Computed values

| Crystal | Symmetry | System | Theory | Remark | Result | measured |
|---|---|---|---|---|---|---|
| gaseous Nb(NtBu)Br3 | - | name: tribromo(tert-butylimido)niobium | ωB97M-V//ωB97X-D3(BJ) | - | weight of N-centered 2p orbitals in the vertical-ionization hole orbital 40 %; weight of Br-centered 4p orbitals in the vertical-ionization hole orbital 34 %; weight of Nb-centered 4d orbitals in the vertical-ionization hole orbital 11 %; weight of C-centered 2p orbitals in the vertical-ionization hole orbital 11 %; RMS radius of the orbital vacated by vertical ionization 2.2 angstrom | - |
| outward diffusion of O at the Al-terminated γ-TiAl(110) surface | - | indices of the four-atom cell, 1.5 O atoms/nm², from its most stable site 2.15 to 5 Å deep to that up to 2.15 Å deep | BEEF-vdW + harmonic transition-state theory on rescaled rev-vdW-DF2 geometries and vibrations | not checked against measurements | decadic logarithm of the 200 °C rate coefficient in s⁻¹ 1.0; decadic logarithm of the 300 °C rate coefficient in s⁻¹ 3.1; decadic logarithm of the 400 °C rate coefficient in s⁻¹ 4.6 | - |
| rutile SnO2 | P42/mnm | - | GGA-PBEsol | - | unit-cell edge length a 4.772 angstrom; lattice parameter c 3.216 angstrom | a = 4.737, c = 3.186 Å (rutile, diffraction) |
| unsupported 6-cation-layer slab model of the (11-20) surface of α-Al2O3 (corundum, R-3c) | - | indexed on a 4.8 × 4.8 × 13.0 Å cell, at +2% biaxial strain, bare | one-shot HSE06 on r2SCAN+rVV10 orbitals and geometries | not checked against measurements; the k-mesh can miss a band edge | mean IE of the two faces 8.01 eV; mean of the top- and bottom-surface EAs 3.06 eV; theoretical E_gap (counting any surface states) 4.95 eV | - |
| H interstitial in amorphous Ga-Zn-O (Ga:Zn = 2:1) | - | mean over 5 sites with 1 Ga around the site | HSE | a learned potential made the glass; probably too shallow; leaves out levels buried in the valence band | E_KS − E_CBM for the occupied H level, q = -1 -2.72 eV | - |
| O-site F in amorphous In-Ga mixed oxide ([In]:[Ga] = 1:5) | - | at an O site originally bonded to Ga at 1.87 Å, Ga at 1.91 Å, Ga at 1.92 Å | DD-PBE0 | a learned potential made the glass; not checked against measurements; one site in one model; includes a lasting rearrangement of the glass | ΔE for filling V_O with ½F2 (q = 0 → +1, E_F = E_CBM, negative if favorable) -3.95 eV; ΔE for filling V_O with ½F2 (q = +2 → +1, E_F = E_CBM, negative if favorable) -4.59 eV | - |
| low-density non-crystalline InGaZnO4 (mass density 4.75 g/cm³) | - | O atom (neighbours Ga at 1.83 Å (which has 3 O), Ga at 1.85 Å (4 O), In at 2.46 Å (5 O); 2.86 Å from the defect) at an O vacancy (charge +1; the missing O was bonded to 2 In, 1 Ga and 1 Zn; nearest metals Ga at 2.1 Å, In at 2.1 Å, Zn at 2.6 Å, In at 2.6 Å and Zn at 3.5 Å) | LAK on r2SCAN geometries | not checked against measurements; a learned potential made the glass; this form is never the stable one in HSE06 | contact hyperfine parameter for O-17 -67.6 MHz; ¹⁷O hyperfine tensor eigenvalue closest to zero -52.3 MHz; ¹⁷O hyperfine principal value (intermediate in magnitude) -52.8 MHz; ¹⁷O HFC tensor principal value of greatest magnitude -97.8 MHz | - |
| gaseous AsHI | - | name: hydridoiodoarsenic | PBE0-D3(BJ)//ωB97X-D3(BJ) | not checked against measurements | ionization energy without geometry relaxation 8.56 eV; adiabatic ionization energy 8.53 eV; adiabatic electron affinity E_ea 1.64 eV | - |
| surface scission of the Al–N(CH3)3 bond, Al(N(CH3)3)* → Al* + N(CH3)3*, on NiAl(110) with mixed Al/Ni termination | - | - | rev-vdW-DF2 | this method puts whole depositions too far uphill | Δ_rE for separately adsorbed species 0.37 eV | - |
| wurtzite aluminum nitride | P6_3mc | Cl interstitial defect (Cl_i), charge +1, no free-carrier scattering, 1e20 defects/cm³, averaged over directions | r2SCAN + T-matrix and Boltzmann transport | this method missed its lab check on dopants that give free carriers; the defect's scattering is probably a little low | κ_ph at 300 K for a 20 nm phonon-boundary scattering length 26.3 W m⁻¹ K⁻¹; κ_ph at 300 K for a 100 nm phonon-boundary scattering length 50.7 W m⁻¹ K⁻¹; κ_ph at 300 K for a 1000 nm phonon-boundary scattering length 82.2 W m⁻¹ K⁻¹ | - |
| reaction Mo((CH3)3CN)2(N(CH3)2)* → Mo((CH3)3CN)(N(CH3)2)* + (CH3)3CN* on Mo(111) | - | - | harmonic transition-state theory on optB88-vdW//rev-vdW-DF2 | the same calculation in rev-vdW-DF2 missed its lab check on barriers | log10(k_1/s⁻¹), forward step, T = 200 °C 9.8; log10(k_1/s⁻¹), forward step, T = 300 °C 10.3; log10(k_1/s⁻¹), forward step, T = 400 °C 10.7; log10 of the backward rate constant in site⁻¹ s⁻¹ at 300 °C and unit coverages 5.3 | - |
| wurtzite GaN co-doped with Mg (16.7% of cation sites) and Nb (8.33% of cation sites) | - | stress-free, one quasi-random Ga36Mg8Nb4N48 cell, uniform polarization reversal through the layered hexagonal structure | r2SCAN+rVV10 | - | mean anion displacement between the two polarization states, relative to the cations 1.258 angstrom; effective charge of an anion over its travel -3.01 e | - |
| the reaction SiH3N(C(CH3)(NCH3))(CH3)* → SiH2N(C(CH3)(NCH3))(CH3)* + H* on Co(0001) | - | - | rev-vdW-DF2 | this method missed its lab check; it probably has a faster way to split; only an estimate, as no saddle converged; a reactant or product has no intact minimum | apparent activation energy relative to the gas-phase reactant -0.31 eV | - |
| surface reaction NH3(ads) + Cl(ads) → NH2(ads) + HCl(ads) on Mo/N-terminated β-Mo2N(001) | - | - | rev-vdW-DF2 | - | breaking N-H bond distance at the TS 2.11 angstrom; TS H···Cl distance (bond formation) 1.34 angstrom; magnitude of the TS imaginary frequency with the slab atoms held fixed 38 cm-1; q_ads(TS), net Bader charge -0.53 e; zero-point energy correction to the forward activation energy -0.14 eV | - |
| the gas-phase dissociation H2NCH2CH2NH2 → CH2NH2 + CH2NH2 | - | parent molecule: ethylenediamine | B2GP-PLYP-D3(BJ)//ωB97X-D3(BJ) | not checked against measurements | bond cleavage energy at 0 K 3.07 eV | - |
| Ba3Hg10In | Immm | r2SCAN structure, axes a < b < c | r2SCAN + SOC | - | areal ballistic conductance for transport normal to the (001) plane 0.220 ×10¹⁵ S/m²; areal ballistic conductance for transport normal to the (100) plane 0.258 ×10¹⁵ S/m²; areal ballistic conductance for transport normal to the (010) plane 0.170 ×10¹⁵ S/m²; areal ballistic conductance for transport normal to the (110) plane 0.245 ×10¹⁵ S/m²; areal ballistic conductance for transport normal to the (101) plane 0.258 ×10¹⁵ S/m²; areal ballistic conductance for transport normal to the (011) plane 0.191 ×10¹⁵ S/m² | - |
| the reaction cyclo[C(CHCH3)CHCHCHCH]* → CH3CHC(CH)CHCHCH* on Si-terminated CoSi2(111) | - | - | harmonic transition-state theory on r2SCAN+rVV10//rev-vdW-DF2 | the same calculation in rev-vdW-DF2 missed its lab check on barriers | log10(k_1/s⁻¹), forward step, T = 200 °C 4.0; log10(k_1/s⁻¹), forward step, T = 300 °C 5.5; log10(k_1/s⁻¹), forward step, T = 400 °C 6.5; log10(k_rev/s⁻¹) at 300 °C 7.1; log10 of the reactive sticking probability at 300 °C 0.0 | - |
| gas-phase reaction W(OiPr)6 + NH3 → W(NH2)(OiPr)5 + iPrOH | - | - | transition-state theory on ωB97M-V//PBE0-D3(BJ) | not checked against measurements; the barrier from the reactants' complex may be much higher | log10 k_eff (s⁻¹) per molecule at 100 Pa co-reactant pressure and 200 °C -11.5; log10 k_eff (s⁻¹) per molecule at 100 Pa co-reactant pressure and 300 °C -9.1; log10 k_eff (s⁻¹) per molecule at 100 Pa co-reactant pressure and 400 °C -7.4 | - |
| gaseous MoH2(HCOO)Cp | - | - | ωB97M-V//ωB97X-D3(BJ) | a ground state's spin is unsure | relative energy of the singlet (triplet taken as zero) 0.2 kJ/mol | - |
| 4H-silicon carbide | - | H–vacancy defect pair (H_i–Vac_C), 4H polytype, charge 0, spin 1/2, on the quasi-cubic site of C, about Cs symmetry, nucleus: Si with 4 C at 1.88 to 1.90 Å, 3.14 Å from the atom with the most spin | r2SCAN on HSE06 geometries | the isotropic part lacks core polarization | Fermi-contact hyperfine coupling a for silicon-29 -15.7 MHz; ²⁹Si dipolar hyperfine coupling T (A∥ = a_iso + 2T) -1.00 MHz | - |
| phosphosilicate glass with one P to eight Si (modelled as Si32P4O74) | - | one Ne atom, at one cell's bottleneck, in a ring of 6 Si and 6 O atoms, centred 2.25 Å from the nearest atom of the undisturbed glass, closest contact Ne to O 2.46 Å | r2SCAN on r2SCAN+rVV10 geometries | not checked against measurements; the glass is a bond-switching model; the top is approximate, as no saddle converged | activation energy for permeation, from the gas phase to the top of the easiest path through the glass 0.58 eV; diffusion activation energy E_D (maximum along the most favourable pathway through the glass, measured from the most stable site) 0.64 eV | - |
| B2 RuGa | Pm-3m | averaged over orientations, single crystal with fully diffuse surfaces | r2SCAN + a Boltzmann size-effect model | not checked against measurements; its bulk resistivity comes from a calculation that missed its lab check | electrical resistivity at T = 295 K for a square cross-section interconnect line with 5 nm width 21.9 μΩ-cm; electrical resistivity at T = 295 K for a square cross-section interconnect line with 10 nm width 15.9 μΩ-cm; electrical resistivity at T = 295 K for a square cross-section interconnect line with 20 nm width 12.9 μΩ-cm; electrical resistivity at T = 295 K for a square cross-section interconnect line with 50 nm width 11.3 μΩ-cm | - |
| 2×1-reconstructed Si(100) with both atoms of each dimer terminated by one H apiece | - | Mo(CO)6 adsorbed, 1.18 nm² cell | transition-state theory on ωB97M-V//r2SCAN+rVV10 | not checked against measurements | base-10 logarithm of the rate constant for desorption of the intact molecule in s⁻¹ at 150 °C 11.9; base-10 logarithm of the rate constant for desorption of the intact molecule in s⁻¹ at 250 °C 12.8 | - |
| gas-phase reaction TeH(OMe) → Te + MeOH | - | - | PBE0-D3(BJ) | - | modulus of the imaginary harmonic frequency of the transition structure 1481 cm-1; transition-state Te-H bond length (bond being broken) 1.754 angstrom; transition-state Te-O bond length (bond being broken) 2.140 angstrom; O···H separation in the TS structure for the nascent bond 1.393 angstrom | - |
| pristine Cu(111) | - | reaction [C3H6Cl2Si]H* + RuO4 → [C3H6Cl2Si]ORuO2(OH)* at a full inhibitor layer of trichloro(propyl)silane (bound by Si(nPr)Cl3 → SiC3H7Cl2* + Cl*; 2.0 per nm²), 1.48 nm² cell | r2SCAN+rVV10 | an unconfirmed saddle | reacting H-O distance at the transition state 1.08 angstrom; reacting C-O distance at the transition state 2.45 angstrom; reacting C-H distance at the transition state 1.61 angstrom | - |
| Pca2₁ ZrO2 with 6.25% Ti on the cation sites | - | stress-free, one quasi-random Zr30Ti2O64 cell | HSE | - | average clamped static dielectric constant 27.0; low-frequency dielectric constant along [100], the long axis, at constant strain 22.1; low-frequency dielectric constant along [010], clamped cell 28.9; static k value along the polar c axis at fixed strain 29.9 | - |
| the gas-phase reaction PMe2(OMe) → PMe2 + OMe | - | - | a collision-limit estimate on ωB97M(2)//PBE0-D3(BJ) | not checked against measurements | log10(k∞,max/s⁻¹) at 200 °C -20.8; log10(k∞,max/s⁻¹) at 300 °C -13.9; log10(k∞,max/s⁻¹) at 400 °C -9.1 | - |
| gas-phase dissociative ionization e⁻ + GeCl3(OiPr) → GeCl3⁺ + OiPr + 2 e⁻ | - | - | r2SCAN-D4//ωB97X-D3(BJ) | not checked against measurements | minimum energy thermochemically required for the reaction at 0 K 12.05 eV | - |
| bare W(110) | - | reaction HfCl4 → HfCl3* + Cl* at a full inhibitor layer of dichlorodimethylsilane (bound by SiMe2Cl2 → SiC2H6* + 2 Cl*; 2.0 per nm²), 1.48 nm² cell | r2SCAN+rVV10 | not checked against measurements; the inhibitors move aside, over an unknown barrier | reaction energy to the adsorbed products, relative to the separated reactants -0.90 eV | - |
| NiSi (010) face, MnP-type, carrying 7.9 deposited fluorine atoms per square nanometre, put down at random and annealed | - | mean of 2 samples, 114 Å² surface cell | r2SCAN + Boltzmann transport | this method missed its lab check on pure metals | degree of diffuse electron scattering, 1 - p (0 when purely specular) 0.783; resistivity size-effect coefficient per surface, Δρ × t, thick-film limit, average over current directions 16.99 μΩ cm nm; Δρ·d per surface, thick-film limit, I ∥ [100] 13.73 μΩ cm nm; Δρ·d per surface, thick-film limit, I ∥ [001] 20.25 μΩ cm nm | - |
| splitting of SiF2(NH2)⁺ in vacuum into neutral SiF2 and the NH2 cation | - | - | ωB97M-V//ωB97X-D3(BJ) | not checked against measurements | ΔE of dissociation at 0 K 6.05 eV | - |
| the aqueous equilibrium [Ru(H2O)6]²⁺ + C3H4N2 ⇌ [Ru(C3H4N2)(H2O)5]²⁺ + H2O | - | ligand, in any protonation state: imidazole | ωB97M-V/SMD//B3LYP-D4 with no outer waters | this method missed its lab check; the method's mean absolute error on like measurements is 8.1 log units | lg K for complex formation at 25 °C 9.2; standard Gibbs energy of reaction (Δ_rG°) at 25 °C -52.5 kJ/mol | - |